InGaN<sub>2</sub> (Cm, No. 8), uniaxial strain ε = -1.5% along [010] by GLLB-SC -> conduction-band effective mass 0.10 mₑ
Ir<sub>2</sub>Ni<sub>2</sub>SiGe<sub>3</sub> (Pm, No. 6) by DFT (PBE) (remark: doubtful: the k-mesh, or the interpolation on it, may be too coarse) -> D(E) averaged from about 0.2 eV below to about 0.2 eV above E<sub>F</sub> 0.363 states/eV per atom
TiPdSi (F-43m, No. 216) by DFT (PBE) -> mean atomic volume 17 Å^3/atom
LaYTa<sub>2</sub>O<sub>8</sub> (P2, No. 3) by MACE-MPA-0 (machine-learned potential) -> softest optical mode frequency at q = 0 (negative if unstable) 86.78 cm^-1
ZrSi2O6 (C222), +1% uniaxial strain along [100] by optB88-vdW -> conduction-band effective mass 0.61 mₑ
InGa<sub>2</sub>PBi<sub>2</sub> (I-4m2, No. 119) by DFT-LDA -> D(E) averaged from about 0.2 eV below to about 0.2 eV above E<sub>F</sub> 0.145 states/eV per atom
rock salt PdH, +1.6% biaxial (001) strain at constant perpendicular cell length by AM05 -> D(E) averaged from about 0.2 eV below to about 0.2 eV above E<sub>F</sub> 0.249 states/eV per atom, avg. Fermi velocity v<sub>F</sub> 7.402 10⁵ m/s
rock salt InN (Fm-3m, No. 225) by DFT (PBE) (remark: doubtful: it includes the strain energy of another functional's geometry) -> ΔE relative to the WZ phase 216.3 meV/atom
anatase-type ZrO<sub>2</sub> (I4<sub>1</sub>/amd, No. 141) by PET-MAD-S 1.6 (machine-learned potential) -> mean atomic volume 14 Å^3/atom; vs experimental value: ZrO2 (P21/c): volume 11.88 Å³/atom (diffraction)
cubic Si<sub>3</sub>N<sub>4</sub> by DFT (PBE) -> calculated smallest valence-to-conduction band gap at the same k-point 3.328 eV; vs experimental value: band gap 5.05 eV (γ, spinel, direct)
InB<sub>3</sub>N<sub>3</sub>As (Pmm2, No. 25) by DFT-LDA -> mean atomic volume 18 Å^3/atom
Hg<sub>2</sub>SSe (R-3m, No. 166) by DFT (PBEsol) -> lattice parameter a 3.938 Å, c-axis length 19.38 Å, mass per unit volume 9.803 g/cm3, avg. NN distance r<sub>NN</sub> 2.771 Å
CdTe by GW (G0W0@PBE) -> calculated band gap E<sub>g</sub> 1.4 eV; vs experimental value: band gap 1.44 eV (β, 300 K)
Ta3SiC4 (P-43m) by DFT (PBEsol) -> E<sub>form</sub> 0.1 eV per atom
In<sub>2</sub>GaAlO<sub>4</sub> (P-31m, No. 162), biaxially strained by -1% in the (0001) plane by DFT (PBE) -> mean atomic volume 12 Å^3/atom
Ti3Cr3C2N4 (P3m1) by MACE-MPA-0 (machine-learned potential) -> E<sub>form</sub> -0.9 eV per atom
NbCl2I2 (Immm) by PET-OMat-S+D3(BJ) (machine-learned potential) -> Voigt–Reuss–Hill shear modulus 10.74 GPa, Young's modulus E in the Hill approximation 26.50 GPa, highest Γ-point phonon frequency of the simulation cell 358.4 cm^-1, VRH Poisson's ratio 0.234
Th2N2Te (I4/mmm) by r2SCAN meta-GGA -> ε<sub>s</sub> 32
Sn4Se5S3 (Cm) by r2SCAN+D3(BJ) -> calculated band gap E<sub>g</sub> 0.9 eV
Co<sub>5</sub>Ni<sub>5</sub>B<sub>2</sub> (F-43m, No. 216) by DFT (PBE) -> mean atomic volume 10 Å^3/atom
ScZnTlC<sub>2</sub> (P-4m2, No. 115) by DFT (PBE) (remark: doubtful) -> D(E) averaged from about 0.2 eV below to about 0.2 eV above E<sub>F</sub> 0.232 states/eV per atom
AuIn2 (Fm-3m) by DFT (PBEsol) -> mass per unit volume 10.15 g/cm3, avg. NN distance r<sub>NN</sub> 2.830 Å, lattice parameter a 6.536 Å, average distance from the In site to its 4 nearest neighbors 2.830 Å; vs experimental value: density 10.3 g/cm³, a = 6.502 Å (fluorite)
Ge<sub>2</sub>Sc<sub>2</sub>S<sub>2</sub>Te<sub>3</sub> (Cm, No. 8), at 1.5 GPa by HSE06 hybrid DFT -> calculated smallest valence-to-conduction band gap at the same k-point 1.126 eV
zinc-blende BP (F-43m), +3% uniaxial strain along [111], other dimensions held by PET-OMat-S (machine-learned potential) -> softest optical mode frequency at q = 0 (negative if unstable) 758.2 cm^-1
CdZn5Te6 (P3m1) by PBE+D3 -> calculated band gap E<sub>g</sub> 0.9 eV
ScAl<sub>3</sub>O<sub>6</sub> (Pm, No. 6), same cell size and shape as GaAl<sub>3</sub>O<sub>6</sub> by DFT-LDA -> calculated band gap E<sub>g</sub> 3.6 eV
Hf3Si3N8 (Pm), on the lattice of Ge3Si3N8 by HSE06@PBE (remark: doubtful: a control may not isolate what it is meant to, or may not be quite as described) -> calculated band gap E<sub>g</sub> 2.6 eV
NbPtTe<sub>4</sub> (P2/m, No. 10) by r2SCAN+D3(BJ) -> D(E) averaged from about 0.2 eV below to about 0.2 eV above E<sub>F</sub> 0.603 states/eV per atom
PbHgSSe (R3m) by DFT (PBEsol) -> lattice parameter a 4.120 Å, c-axis length 19.74 Å, mass per unit volume 8.909 g/cm3, avg. NN distance r<sub>NN</sub> 2.837 Å
BaAg<sub>2</sub>Se<sub>2</sub> (I4/mmm, No. 139), biaxially strained by +2% in the (001) plane by r2SCAN meta-GGA -> energy relative to the unstrained structure 5.103 meV/atom, half-trace of the in-plane stress tensor (compression negative) 1.637 GPa
Al4As3P (P-43m) by PET-OMAD-S (machine-learned potential) -> K<sub>0</sub> 71 GPa
TaTi<sub>2</sub>C<sub>3</sub> (Immm, No. 71), [001], [100] shear strain component = +2.25% by MACE-MPA-0 (machine-learned potential) -> energy relative to the unstrained structure 4.201 meV/atom, shearing stress (τ) 5.699 GPa